We ran GW (G₀W₀@HSE06) on Mg2HgSTe2 [Imm2] and found that its calculated minimum direct band gap is 2.236 eV.

When intermetallic NbCu2Pt [P4/mmm, no. 123] (lattice fixed to that of NbRu2Pt) is calculated with PBEsol, the DOS near EF (about ±0.2 eV) is 1.452 states/eV per atom, the average band velocity magnitude at EF is 2.391 10⁵ m/s, the unscreened plasma energy averaged over polarisation directions is 4.840 eV, the free-carrier plasma energy in the ab plane is 5.277 eV, the ħω_p,c is 3.816 eV and the direction-averaged resistivity scaling figure of merit (ρ0λ) is 6.872 10⁻¹⁶ Ω m².

We ran GFN1-xTB (tight binding) on indium aluminum phosphide (In4AlP5) [I-4m2, no. 119] and found that its elastic stiffness c44 is 33.66 GPa, its Poisson's ratio νH in the Hill approximation is 0.332, its empirically estimated Vickers hardness is 3.950 GPa, its polycrystalline P-wave velocity is 4.983 km s⁻¹, its transverse sound velocity vt of the polycrystalline aggregate is 2.497 km s⁻¹ and its ΘD (elastic) is 283.8 K.

When barium fluoride [P-62m, no. 189] is calculated with SCAN0 (remark: doubtful: it includes the strain energy of another functional's geometry), the relative energy (fluorite-type polymorph taken as zero) is 27.55 meV per atom.

We ran PET-OMat-S (machine-learned potential) on rubidium lithium bismuth chloride (RbLi2BiCl6) [R-3, no. 148] and found that its ΔHf is -1.7 eV atom⁻¹.

We ran r2SCAN on mercury molybdenum fluoride (HgMoF6) [R-3m, no. 166] (remark: doubtful: two programs disagree under PBEsol) and found that its calculated minimum direct band gap is 0.705 eV.

We ran rigid-ion Morse (force field) on alpha-quartz germanium oxide [P3_121, no. 152] (under biaxial strain of +3% in the (0001) plane) (remark: doubtful) and found that its minimum optical phonon frequency ω_min at the Γ point (imaginary modes negative) is 40.12 cm-1.

We ran PBEsol on Cs3In2I5 [C2/m] and found that its bulk modulus B is 12 GPa.

We ran PET-OMAD-S (machine-learned potential) on lithium vanadium telluride (LiVTe2) [P6_3/mmc, no. 194] (under biaxial strain of +2% in the (0001) plane) and found that its minimum optical phonon frequency ω_min at the Γ point (imaginary modes negative) is 44.89 cm-1.

When potassium sodium indium silicide (KNaIn2Si2) [P4mm, no. 99] is calculated with r2SCAN, the density ρ is 3.604 g/cc, the mean NN distance is 2.988 Å, the unit-cell edge length a is 4.505 Å, the unit-cell edge length c is 7.896 Å and the ⟨d⟩ from the In site to its 4 NNs is 2.802 Å.

When lutetium indium gallium nitride (LuInGa2N4) [I-4, no. 82] is calculated with mBEEF, the hole conductivity effective mass (directional harmonic mean) is 1.678 m0.

When LaAg2Ga2 [I4/mmm] is calculated with r2SCAN, the bulk resistivity × MFP, c direction is 9.243 10⁻¹⁶ Ω m².

When intermetallic SrMg2Al2 [I4/mmm, no. 139] (lattice fixed to that of SrMg2In2) is calculated with PET-MAD-S 1.6 (machine-learned potential) (remark: doubtful: it relaxed to a cell whose proportions differ from the given one's by over 8%), the minimum optical phonon frequency ω_min at the Γ point (imaginary modes negative) is -95.23 cm-1.

When beryllium mercury sulfide (BeHg3S4) [I-42m, no. 121] (under biaxial strain of +1% in the (001) plane) is calculated with evGW0@r2SCAN, the calculated minimum direct band gap is 1.373 eV.

When Mn8SeTe7 [P3m1] is calculated with r2SCAN (remark: not the ground state), the minimum optical phonon frequency ω_min at the Γ point (imaginary modes negative) is 16.40 cm-1.

When VIrSn [F-43m] is calculated with PBEsol (remark: doubtful), the static k value is 50.

When SnMg4S4Te [R3m, no. 160] is calculated with AM05, the hole conductivity effective mass (directional harmonic mean) is 0.404 m0.

We ran r2SCAN+D3(BJ)-ATM on Ba3SiSeS3O [R3m, no. 160] and found that its electron effective mass m* is 0.72 m0.

When lithium tantalum selenide (Li3TaSe4) [P-43m, no. 215] (lattice fixed to that of Li3TaS4) is calculated with HSE06, the calculated energy band gap is 3.5 eV.

When yttrium aluminum sulfide (YAl2S3) [P-3m1, no. 164] is calculated with PET-OMat-S (machine-learned potential), the elastic stiffness c44 is 54.34 GPa, the Poisson's ratio νH in the Hill approximation is 0.238, the polycrystalline P-wave velocity is 5.796 km s⁻¹, the transverse sound velocity vt of the polycrystalline aggregate is 3.399 km s⁻¹ and the ΘD (elastic) is 426.4 K.

We ran LDA on Cd3MgS2Se2 [R3m, no. 160] (under biaxial strain of +1% in the (0001) plane) and found that its strain-induced change in total energy is 1.607 meV per atom and its mean in-plane stress σ∥ (positive = tensile) is 1.298 GPa.

When calcium tantalum oxide (Ca3Ta2O8) [R-3m, no. 166] is calculated with DD-RSH-CAM+SOC, the calculated minimum direct band gap is 7.370 eV.

We ran HSE06 on Ca3SeC3 [Cmmm] (+1.5% uniaxial strain along [010]) (remark: without LO-TO splitting) and found that its ω_max(Γ) is 1667 cm-1.

We ran SOGGA on δ-SnAu [P6_3/mmc, no. 194] (uniaxially strained by +0.5% along [11-20]) (remark: doubtful: the k-mesh, or the interpolation on it, may be too coarse) and found that its minimum optical phonon frequency ω_min at the Γ point (imaginary modes negative) is 55.90 cm-1.

When HfSi3C4 [R3m, no. 160] is calculated with HSE06 (remark: doubtful: the cell is unstable against strain in DFT), the elastic stiffness c11 is 368.1 GPa, the elastic stiffness c12 is 133.7 GPa, the elastic stiffness c13 is 79.20 GPa, the elastic stiffness c33 is 485.6 GPa and the elastic stiffness c44 is -231.8 GPa.

When intermetallic Y3PdZn2 [P4/mmm, no. 123] is calculated with LDA (remark: doubtful: it includes the strain energy of another functional's geometry), the ΔHf is -0.5 eV atom⁻¹.

When fluorite-type PtAl2 [Fm-3m] is calculated with r2SCAN-L, the volume per atom is 17 A^3/atom. When it is measured, the volume is 17.20 Å³/atom (diffraction).

We ran LDA on RuPdGaAl [F-43m] and found that its volume per atom is 13 A^3/atom.

We ran r2SCAN+rVV10 on NbTaO2I4 [Cm, no. 8] (remark: doubtful: it includes the strain energy of another functional's geometry) and found that its ΔHf is -1.6 eV atom⁻¹.

When yttrium zirconate [C2/m, no. 12] is calculated with DD-RSH-CAM, the calculated minimum direct band gap is 7.605 eV.

When TiZrHfBa3O9 [P3m1, no. 156] is calculated with r2SCAN, the highest zone-center phonon frequency of the computed cell is 788.9 cm-1.

When PdSiS3 [C2/m, no. 12] is calculated with B3PW91, the calculated energy band gap is 2.7 eV.